MACE-MPA-0 (machine-learned potential) gives CrTaC₂ (space group R3̄m) a bulk modulus of 280 GPa.
In the lab, LuRu2Si2 (I4/mmm) shows a volume of 16.06 Å³/atom (diffraction). r2SCAN meta-GGA predicts that LuRu₂Si₂ (space group I4/mmm) has a volume of 16 Å³/atom.
DFT-LDA predicts that In substituting for Si (site 2 of 3) in wollastonite (CaSiO3) (space group P-1) (1 in 6) (remark: doubtful: it includes the strain energy of another functional's geometry) has a substitution energy of 8.0 eV.
DFT (PBEsol) gives Te substituting for As in Al2PAs (space group Cm) (under -3.6% of biaxial strain in the (11-20) plane ({110} on the underlying cubic axes), 11.1% Te) a lattice constant a of 6.581 Å, a lattice constant b of 4.090 Å, a lattice constant c of 6.583 Å, a mean distance from the doped site to its 4 nearest neighbours of 2.628 Å and a change in volume per atom of 1.020 %.